Simulation summary

With DFT (r2SCAN), we obtain for Pd6GeSi2 [P31m] a density of states within about 0.4 eV of the Fermi energy of 0.207 states/eV per atom.
Calculations on orthorhombic lithium cuprate [Immm, No. 71] with SevenNet-l3i5 (machine-learned potential) yield a formation energy from the elements of -1.38 eV atom⁻¹. In the lab, it shows a formation enthalpy of -780.6 kJ/mol (powder, 298 K, HCl solution calorimetry at room temperature).
Calculations on a neutral Ga vacancy in SrGa2 [P6/mmm] (24-atom cell, Ga-rich) with DFT-PBEsol (remark: doubtful) yield a defect formation enthalpy ΔHf of 1.55 eV.
Calculations on a m-hafnium oxide(010) slab (thickness t = 7.8 Å) with DFT-PBE yield an electron affinity of 1.91 eV. In the lab, HfO2 (phase not stated) shows an electron affinity of 2.7 eV.
With DFT (r2SCAN), we obtain for a cubic TlMoCs2F6(110) slab [Fm-3m, No. 225] (thickness t = 13.5 Å) a max. atomic spin moment ms of 1.690 μ_B.
Calculations on a tetragonal VTiC2(110) slab [P4/mmm, No. 123] (thickness t = 6.3 Å) with DFT (r2SCAN) yield a density of states within about 0.2 eV of the Fermi energy of 0.302 states/eV per atom.
Calculations on v(As)[0] in boron subarsenide (B6As) (56 atoms per supercell) with revTPSS yield a cell spin magnetic moment of 0.999 μ_B and a max. atomic spin moment ms of 0.228 μ_B.
With PBE+SOC, we obtain for a face-centered cubic gold(001) slab (thickness t = 8.2 Å) a density of states within about 0.2 eV of the Fermi energy of 0.293 states/eV per atom.
With DFT-PBE, we obtain for orthorhombic SnRb2Br3I3 [Fmm2, No. 42] (remark: doubtful: the gap is so narrow that the bands may be inverted) a reciprocal of the direction-averaged inverse hole effective mass of 0.665 m_e.
With DFT (r2SCAN), we obtain for tetragonal NiCoSi4 [I41/amd, No. 141] a density of states within about 0.4 eV of the Fermi energy of 0.166 states/eV per atom.
With DFT-PBE, we obtain for v(Al)[0] in trigonal AlW2Hf2C3 [P-3m1, No. 164] (48-atom cell, chemical potentials of the pure elements) a defect formation enthalpy ΔHf of 2.53 eV.
Calculations on C(N) (site 4 of 4) in monoclinic InB5N6 [Cm, No. 8] (16.7% C doping) with LAK (remark: doubtful) yield a calculated largest spacing between adjacent energy levels near the Fermi level of 0.809 eV.
With DFT (r2SCAN), we obtain for tetragonal MnLiAs [P4/nmm, No. 129] a density of states within about 0.4 eV of the Fermi energy of 0.031 states/eV per atom and a max. atomic spin moment ms of 3.909 μ_B. In the lab, it shows an ordered moment of 3.72 μB (tetragonal, antiferromagnetic, for Mn, 1.6 K, neutron powder diffraction).
With DFT-PBEsol, we obtain for a hcp zinc(0001) slab [P63/mmc, No. 194] (thickness t = 16.8 Å) (remark: doubtful) a surface energy per unit area of 0.55 J/m2. Measurements on it find a surface energy of 0.4 J/m² (single crystal, (0001) face, 298 K, approximate value, cleavage).
With DFT-PBE, we obtain for N(S) (site 2 of 5) in rhombohedral Zn4CdS5 [R3m, No. 160] (20% N doping) a lattice parameter c of 47.56 Å, an average bond length at the dopant site (4 nearest neighbors) of 2.345 Å and a change in average atomic volume of -4.883 %.
Calculations on monoclinic zinc metasilicate [C2/m, No. 12] with DFT-PBEsol yield a ρ of 4.944 g/cc, a mean nearest-neighbour distance of 1.766 Å, a unit cell dimension a of 12.19 Å, a b of 2.822 Å, a lattice parameter c of 5.728 Å and an angle between the a and c axes of the conventional cell of 105.4 degrees. Experiment gives ZnSiO3 (amorphous) a density of 3.86 g/cm³ (glass).
Calculations on orthorhombic InSc2N3 [Immm, No. 71] (biaxially strained by +2.4% in the (001) plane ({110} in cubic notation)) with DFT-PBEsol yield a unit cell dimension a of 3.297 Å, a b of 4.648 Å and a lattice parameter c of 9.459 Å.
Calculations on a trigonal TaNbC(11-20) slab [P3m1, No. 156] (thickness t = 7.8 Å) with DFT (LDA) yield a density of states within about 0.2 eV of the Fermi energy of 0.642 states/eV per atom.
With DFT-PBEsol, we obtain for trigonal Zn2MgCdS4 [P3m1, No. 156] a unit cell dimension a of 3.915 Å and a lattice parameter c of 12.89 Å.
Calculations on LiTaO3 [Cmcm] with r2SCAN+rVV10 yield a calculated largest spacing between adjacent energy levels near the Fermi level of 4.128 eV and a calculated HOMO-LUMO gap of 4.128 eV. Experiment gives LiTaO3 (R3c) a band gap of 4.8 eV.
With PET-OMAD-S (machine-learned potential), we obtain for a monoclinic copper diphosphide(001) slab [P21/c, No. 14] (thickness t = 6.8 Å) a surface energy per unit area of 1.36 J/m2.
With PET-OMAD-S (machine-learned potential), we obtain for a monoclinic Sc5YN6(100) slab [C2/m, No. 12] (thickness t = 4.9 Å) a surface energy per unit area of 3.27 J/m2.
Calculations on a neutral Cs vacancy (site 2 of 2) in Cs2ZrBr3I3 [R3m] (36-atom cell, from the pure elements) with MACE-MPA-0+D3(BJ) (machine-learned potential) yield a defect formation enthalpy ΔHf of 3.78 eV.
Calculations on beta-tin with PW91 yield a density of states within about 0.2 eV of the Fermi energy of 0.504 states/eV per atom and an average Fermi velocity of 12.34 10⁵ m/s.